Calculations on Li3TlCl6 in R3 with DFT-r2SCAN yield a bulk modulus K of 28 GPa.
Calculations on trigonal BaCoO2 in P3121 with DFT-r2SCAN yield a bulk modulus K of 91 GPa.
Calculations on ZnNi9O10 in P-1 with r2SCAN+U yield a bulk modulus K of 211 GPa.
With DFT-r2SCAN, we obtain for Fe14CoAl in Cmmm a bulk modulus K of 173 GPa.
Calculations on tetragonal ZnBe3Te4 in I-42m with DFT-r2SCAN yield a bulk modulus K of 57 GPa.
With r2SCAN+U+rVV10, we obtain for tetragonal CuCr2O4 (cupric chromite) in I41/amd a bulk modulus K of 193 GPa. Measurements on it find a bulk modulus of 152 GPa (powder, 300 K, diamond-cell X-ray diffraction in helium).
Calculations on rhombohedral Mg2Ti5C3 in R-3m with DFT-PBEsol yield a bulk modulus K of 115 GPa.
With r2SCAN+U+rVV10, we obtain for orthorhombic Ti3SnO8 in Cmmm a bulk modulus K of 233 GPa.